Computed values

tetragonal Nb2HfN [P4/nmm, tetragonal] by OFR2 → volume 14.8 Å³ per atom
orthorhombic RuSi (ruthenium monosilicide) [Cmcm, orthorhombic] by optB88-vdW → volume 15.0 Å³ per atom
Li7O2I3 [I4/mmm] by WC → volume 16.4 Å³ per atom
cubic Ir4YCa [F-43m, cubic] by HSE06 → volume 17.7 Å³ per atom
trigonal ZnAgLaAs2 [P3m1, trigonal] by r²SCAN → volume 22.8 Å³ per atom
orthorhombic Au2CuAg [Pmm2, orthorhombic] by PET-OMAD-S (machine-learned potential) → volume 15.6 Å³ per atom
Mg6Ga2N [Fm-3m] by HSE06 → volume 17.8 Å³ per atom
tetragonal InMn2Ge [I4mm, tetragonal] by HSE06 (remark: doubtful: it relaxed to a cell whose proportions differ from the given one's by over 8%) → volume 19.3 Å³ per atom
tetragonal ordered In0.5Al0.5Sb [P-4m2, tetragonal] by PET-OMAD-S (machine-learned potential) → volume 31.7 Å³ per atom
hexagonal CoIrNb [P63/mmc, hexagonal] by optB86b-vdW → volume 14.0 Å³ per atom
triclinic ordered HgIn0.5Al0.5I2 [P1, triclinic] by PBEsol → volume 36.7 Å³ per atom
Li2BaAsP [I4mm] by PBEsol → volume 20.3 Å³ per atom
monoclinic Ga2AuCu3Ca4 [Cm, monoclinic], ε_biax = -1% in the (001) plane by BEEF-vdW → volume 22.0 Å³ per atom
TiNiGa [P-62m], +1% biaxial strain in the (10-10) plane by PBEsol → volume 13.6 Å³ per atom [experiment: unstrained TiNiGa (P-62m): volume 14.08 Å³/atom (diffraction)]
tetragonal Co2YBSi [I4mm, tetragonal] by r²SCAN → volume 12.9 Å³ per atom
cubic ordered Al0.25In0.75P [P-43m, cubic], uniaxially strained by -3% along [111] by PBEsol → volume 23.6 Å³ per atom
Co2GaAl [P4/mmm] by HSE06 → volume 11.3 Å³ per atom
Ti4W3Al [Pmmm] by HSE06 → volume 15.9 Å³ per atom
triclinic InPS3Se [P1, triclinic] by PET-OMAD-S+D3(BJ) (machine-learned potential) → volume 22.9 Å³ per atom
orthorhombic Al3CuRu2 [Cmmm, orthorhombic] by HSE06 → volume 13.1 Å³ per atom
monoclinic SnAuAg4 [C2, monoclinic] by MACE-MPA-0 (machine-learned potential) → volume 18.9 Å³ per atom
monoclinic SnAl3Ca2Ge4 [Cm, monoclinic] by PBEsol → volume 22.2 Å³ per atom
trigonal ScK2CsP2O8 [P-3m1, trigonal], uniaxially strained by +1.2% along [11-20] by HSE06 → volume 15.0 Å³ per atom [experiment: unstrained ScK2CsP2O8 (P-3m1): volume 14.72 Å³/atom (293 K, diffraction)]
HfTaIr4Zn2 [P4/mmm] by PBEsol → volume 15.0 Å³ per atom